formula	symmetry	case	functional	remark	result	expt.
Ba<sub>2</sub>ZnSeO<sub>6</sub>	Fm-3m, no. 225	-1.2% (001) biaxial strain	vdW-DF3-opt1	-	volume per atom 12.6 Å³ per atom	-
Hg<sub>3</sub>Zn<sub>3</sub>S<sub>4</sub>Te<sub>2</sub>	Cm, no. 8	-	r²SCANh	-	volume per atom 25.5 Å³ per atom	-
FeRuRhGe	F-43m, no. 216	-	DFT (PBEsol)	without LO-TO splitting	ω<sub>max</sub>(Γ) 226 cm^-1	-
LaScIn<sub>2</sub>O<sub>6</sub>	R-3, no. 148	-0.8% axial strain in the [11-20] direction	HSE06 hybrid DFT	-	theoretical energy band gap 4.41 eV	-
magnesium molybdate	Cmcm, no. 63	-	DD-r²SCANH	-	theoretical E<sub>g</sub> (direct) 6.846 eV	MgMoO4 (C2/m): optical gap = 4.97 eV (the energy at which the edge's Urbach tails converge, from 100 to 500 K, by optical absorption, on a single crystal)
MoAl	Cmmm, no. 65	lattice parameters set to NbAl values	HSE06 hybrid DFT	-	D(E) averaged from about 0.2 eV below to about 0.2 eV above E<sub>F</sub> 0.552 states/eV per atom; mean Fermi velocity ⟨v<sub>F</sub>⟩ 7.938 10⁵ m/s	-
HfZrSn<sub>2</sub>As<sub>2</sub>	P4mm, no. 99	-	r2SCAN meta-GGA	-	electron-phonon resistivity at 300 K 29.8 μΩ-cm	-
InAl<sub>2</sub>N<sub>3</sub>	P3m1, no. 156	-1% axial strain in the [0001] direction	PET-OMat-S (machine-learned potential)	-	elastic strain energy 1.343 meV per atom; applied uniaxial stress (σ > 0 for tension) -3.434 GPa	-
GeI2	P3m1	-	evGW0@r²SCAN	-	theoretical E<sub>g</sub> (direct) 2.997 eV	GeI2 (P-3m1): band gap = 2.59 eV (optical measurement)
CaAl<sub>3</sub>	Fm-3m, no. 225	-	PET-OMAD-S (machine-learned potential)	-	formation energy from the elements -0.03 eV/atom	-
MoMn3Ge2C2	P3m1	-	SevenNet-l3i5 (machine-learned potential)	-	bulk modulus K 168 GPa	-
SrCaF2	R-3m	-	optB86b-vdW	-	volume per atom 23.0 Å³ per atom	-